compound, space group, functional, result, measured
Na2CoGeO4, No. 7, r2SCAN+U, bulk over shear modulus 2.83; longitudinal sound speed 5.48 km/s; transverse sound speed 2.69 km/s; mean sound speed 3.02 km/s; Debye temperature 379 K; minimum lattice thermal conductivity 1.1 W/(m K), -
Ba2PdPt2, No. 15, r²SCAN, interband ε2 (0.5 eV) 24; interband ε2 (0.75 eV) 30; interband ε2 (1 eV) 22; interband ε2 (1.25 eV) 17; interband ε2 (1.5 eV) 17; interband ε2 (2 eV) 15, -
Bi2Sn2Se5, No. 164, r2SCAN+rVV10, formation energy -0.44 eV/atom, -
Rb2EuNb2O7, No. 139, r²SCAN, nearest neighbours (Nb–O) 1.85 Å; nearest neighbours (Eu–O) 2.73 Å; nearest neighbours (Rb–O) 2.86 Å, -
monoclinic ScOF, P21/c, r²SCAN, mean Bader charge (Sc) 2.15 e; mean Bader charge (O) -1.34 e; mean Bader charge (F) -0.81 e, -
Ti6Ir2In, No. 12, r²SCAN, plasma frequency 2.51 eV; rms Fermi velocity 2.41 ×10⁵ m/s; resistivity times mean free path 19.6 ×10⁻¹⁶ Ω m²; lowest plasma frequency 1.86 eV; highest plasma frequency 3.41 eV; resistivity times mean free path along best axis 10.9 ×10⁻¹⁶ Ω m², -
Mg3(BO3)F3, P63/m, r²SCAN, gap slope with pressure 67.1 meV/GPa; calculated gap slope with log volume -7.81 eV; calculated least direct gap slope with log volume -7.93 eV; hydrostatic bulk modulus 116 GPa, -
NbO2, No. 88, GW (G0W0@r2SCAN), calculated band gap 1.00 eV, "NbO2 (distorted rutile, body-centred tetragonal, I41/a): band gap = 0.88 eV (film, resistance versus temperature)"
La3AsSe6, No. 36, r2SCAN+rVV10 shifted to the HSE06 gap, calculated onset above band gap 0.22 eV; onset of direct absorption at 10 per μm 2.52 eV; direct absorption at 589 nm 0.00 per μm; efficiency of an ideal solar cell 0.5 μm thick by direct absorption 14.9 %, -
BaCu2As2, No. 123, r²SCAN, formation energy -0.55 eV/atom, -
K3NaPb2O6, No. 12, r2SCAN shifted to the HSE06 gap, refractive index at 589 nm (perpendicular to the ab plane) 2.01; refractive index at 589 nm (along b) 2.11; refractive index at 589 nm (along a) 2.11, -
CaMg2P2, No. 164, r2SCAN + SOC, valence spin splitting 0.00 meV; valence spin splitting coefficient α 0.00 eV Å; conduction spin splitting 0.00 meV; conduction spin splitting coefficient α 0.00 eV Å, -
B19 Ti2NiCu, No. 25, r²SCAN, states at the Fermi level 0.54 per eV per atom, -
Au5Zn4In, P4/mmm, r²SCAN, "electrons per atom (filled shells, Au 5d) 9.8; band centre from the Fermi level (filled shells, Au 5d) -5.16 eV; electrons per atom (filled shells, Zn 3d) 10; band centre from the Fermi level (filled shells, Zn 3d) -7.97 eV; electrons per atom (filled shells, In 5s) 1.3; band centre from the Fermi level (filled shells, In 5s) -5.76 eV", -
AgBS4O14, P21/c, r²SCAN, r2SCAN gap without the coupling 4.40 eV, -
Y6GeAs2S3, No. 12, r²SCAN, volume 23.2 Å³/atom, -
AgCoCl4, No. 13, r2SCAN+U+rVV10, volume 22.3 Å³/atom, -
Pd4Cu3As2, No. 164, r²SCAN, calculated band gap 0.00 eV, -
SrAl2SnS6, No. 15, r2SCAN+rVV10, volume 22.5 Å³/atom, -
Pd8In2Sn, C2/m, r²SCAN, states at Fermi level with spin-orbit coupling 0.44 per eV per atom, -
C5H9Br4FeN2, No. 4, HSE, calculated band gap 3.12 eV, -
BiO2, No. 87, r²SCAN, nearest neighbours (Bi–O) 2.19 Å, -
Hf4Ir2In5, P2/m, r²SCAN, reflectance (450 nm) 51 %; reflectance (550 nm) 54 %; reflectance (633 nm) 55 %; reflectance (650 nm) 56 %, -
Si(NH3)2F4·2NH3, No. 64, r2SCAN+rVV10 shifted to the HSE06 gap, refractive index at long wavelengths 1.42; electronic permittivity 2.02; refractive index at 589 nm 1.43; birefringence at long wavelengths 0.024; birefringence at 589 nm 0.026; Abbe number 90, -
SrMg2Ag9, No. 166, r²SCAN, unscreened plasma energy of free electrons 5.59 eV; least unscreened plasma energy over polarisations 5.03 eV; lowest plasmon 6.33 eV; plasmonic quality −ε1/ε2 at 633 nm 3.4; sunlight absorbed by an opaque piece 15 %; daylight through a 10 nm film 47 %, -
USiSe, No. 139, r²SCAN, mean Bader basin volume (U) 20.0 Å³; mean Bader basin volume (Si) 20.1 Å³; mean Bader basin volume (Se) 25.1 Å³, -
LaTiIr, No. 129, r²SCAN, "electrons per atom (filled shells, Ir 5d) 8.0; band centre from the Fermi level (filled shells, Ir 5d) -3.04 eV", -
Ba2CaGa2P4, C2/m, HSE, calculated band gap 0.85 eV, -
LiSmW2O8, No. 2, r²SCAN, hole mass (at 4° from [1−10]) 3.2 m_e; hole mass (at 8° from [110]) 5.2 m_e; hole mass (at 9° from the normal to the ab plane) 9.6 m_e, -
MnRh2As, No. 71, r²SCAN, magnetic moment 1.08 μB/atom, -
ZrRhP, No. 11, r²SCAN, absorption of a small sphere in water (400 to 700 nm) 10 μm²/μm³; absorption of a small sphere in water (700 to 1350 nm) 3.4 μm²/μm³, -
PbCrO(BO3), No. 62, r2SCAN+U, energy above hull 0.0 meV/atom; density 6.49 g/cm³; formation energy with spin-orbit coupling -2.211 eV/atom, -